Simulation summary

Calculations on a two-dimensional structure of MoZrTaS6 (in the MoZrTaSe6 lattice) with LDA (VWN) yield a mean density of states in a window of roughly ±0.2 eV centred on EF of 0.706 states/eV per atom and a largest single-site spin moment (m_max) of 0.788 μB.
With hybrid DFT (HSE06), we obtain for Ge9SnSi2 (Cm) a calculated bandgap energy of 0.40 eV.
Calculations on K2WTlF6 (Fm-3m) with DFT-PBEsol yield a mean density of states in a window of roughly ±0.2 eV centred on EF of 1.545 states/eV per atom.
Calculations on a two-dimensional structure of ordered MgI0.5Br1.5 with DFT-PBEsol yield a direction-averaged hole mass mh (harmonic mean) of 0.542 m₀ and an in-plane ⟨Y2D⟩ of 26.45 N/m.
With PBE+U, we obtain for BaEuSi4As4 (P42mc) an average volume per atom of 25.0 A^3/atom.
With r²SCAN+rVV10, we obtain for MgCdPb2O4 (I4mm) (+0.8% biaxial strain in the (001) plane) a direction-averaged hole mass mh (harmonic mean) of 1.063 m₀, an E_strained − E_unstrained of 1.073 meV atom⁻¹ and an average in-plane stress (σxx + σyy)/2 (tensile > 0) of 1.213 GPa.
With SevenNet-l3i5 (machine-learned potential), we obtain for tetragonal La4310 (+1.5% axial strain along [001] at fixed cross-section) an E_strained − E_unstrained of 1.810 meV atom⁻¹ and a uniaxial normal stress (compression negative) of 3.066 GPa.
Calculations on PtPdCo2Ge4 (Pm) with DFT-PBE yield a ⟨d⟩ from the Co site to its 10 NNs of 2.666 angstrom.
Calculations on ordered LiZn0.5Cd0.5P (P-4m2) (+2% axial strain along [100] at fixed cross-section) with DFT-PBE yield a calculated lowest direct band-gap energy E_dir of 0.839 eV.
With DFT (LDA), we obtain for Al3NP2 (P3m1) an average volume per atom of 16.5 A^3/atom.
With DFT (LDA), we obtain for CdI2-type tin diselenide a Hill shear modulus of 20.67 GPa, a Young's modulus (Voigt–Reuss–Hill average) of 53.29 GPa, an elastic constant C11 of 109.3 GPa, an elastic constant C12 of 32.34 GPa, an elastic constant C13 of 27.27 GPa and an elastic constant C33 of 38.56 GPa.
Calculations on GeSi2N4 (Pm) (+3% uniaxial strain along [010]) with PET-OMAD-S (machine-learned potential) yield an E_strained − E_unstrained of 12.45 meV atom⁻¹ and a uniaxial normal stress (compression negative) of 11.88 GPa.
Calculations on HfWO5 (Pmn21) (+1% biaxial strain in the (010) plane) with PET-MAD-S 1.6 (machine-learned potential) yield an E_strained − E_unstrained of 2.996 meV atom⁻¹ and an average in-plane stress (σxx + σyy)/2 (tensile > 0) of 3.246 GPa.
Calculations on tetragonal perovskite barium titanate ((001) in-plane biaxial strain of +0.75%) with rigid-ion Morse (force field) (remark: doubtful) yield an average volume per atom of 12.9 A^3/atom. Measurements on unstrained BaTiO3 (P4mm) find a volume of 12.86 Å³/atom (diffraction).
With HSE06@PBE, we obtain for WSSe (P3m1) a calculated bandgap energy of 1.24 eV. When WSSe (P3m1) is measured, the optical gap is 1.89 eV (film, 1 layer, 4 K, reflectance contrast and photoluminescence).
With HSEsol, we obtain for BVO4 (I-4) a calculated lowest direct band-gap energy E_dir of 4.381 eV.
With HSE03, we obtain for a sheet of SnSe (on the lattice of GeSe) a CBM depth below vacuum of 3.04 eV.
Calculations on barium pernitride (BaN2) (C2/c) (uniaxial strain ∥ [100]: -1.2%) with DFT (r2SCAN) yield a maximum distance from Ba to its first-shell neighbors of 3.051 angstrom and an average lateral strain of 0.415 %.
With LAK, we obtain for HfNb2TiO8 (Cmm2) (+3% biaxial strain in the (010) plane) (remark: doubtful) a near-EF spin polarization of 93.25 %.
Calculations on PtAl (R-3m) with MACE-MPA-0 (machine-learned potential) yield an average volume per atom of 15.0 A^3/atom.
With DFT-PBEsol, we obtain for WTi2V2C5 (R3m) ((0001) in-plane biaxial strain of +2.4%) a mean density of states in a window of roughly ±0.2 eV centred on EF of 0.376 states/eV per atom.
Calculations on Cd2AsI (R-3m) with BLYP yield a mean density of states in a window of roughly ±0.2 eV centred on EF of 0.254 states/eV per atom and a Fermi velocity averaged over the Fermi surface of 5.659 10⁵ m/s.
With SevenNet-0+D3(BJ) (machine-learned potential), we obtain for InGaAl2O6 (R3) (-3% uniaxial strain along [11-20]) an average volume per atom of 9.7 A^3/atom.
With DFT (r2SCAN), we obtain for InGa6Sb7 (R3m) (-1% uniaxial strain along [11-20]) an E_strained − E_unstrained of 0.788 meV atom⁻¹ and a uniaxial normal stress (compression negative) of -0.834 GPa.
Calculations on LiPbTiH6 (F-43m) with DFT (LDA) yield a calculated bandgap energy of 0.00 eV.
Calculations on MgZnO2 (R-3m) with rigid-ion Morse (force field) yield an energy relative to the C2/m ordering of -0.608 meV atom⁻¹.
Calculations on MnCo6Pt (P4/mmm) ((100) in-plane biaxial strain of +0.75%) with PBE+rVV10L yield a net spin moment of 1.33 μB per atom.
With DFT (r2SCAN), we obtain for w-boron nitride a calculated lowest direct band-gap energy E_dir of 8.997 eV. Experimentally, BN (hexagonal layered, P63/mmc) has a smallest direct gap of 6.36 eV (film, 300 K, photocurrent excitation spectroscopy).
Calculations on MgSc2GeO6 (P21/c) with DFT (r2SCAN) (remark: doubtful) yield a direction-averaged hole mass mh (harmonic mean) of 1.297 m₀.
With DFT-PBE, we obtain for HfTaSi (Pnma) a lowest optical phonon frequency at Γ (imaginary shown as negative) of 89.23 cm⁻¹.
With DFT-PBEsol, we obtain for Y6InAlN8 (C2/m) (+1.5% uniaxial strain along [100]) an E_strained − E_unstrained of 2.792 meV atom⁻¹ and a uniaxial normal stress (compression negative) of 4.492 GPa.
With PBEsol+D3(BJ), we obtain for Hg2BiBr (P3m1) a calculated bandgap energy of 0.00 eV.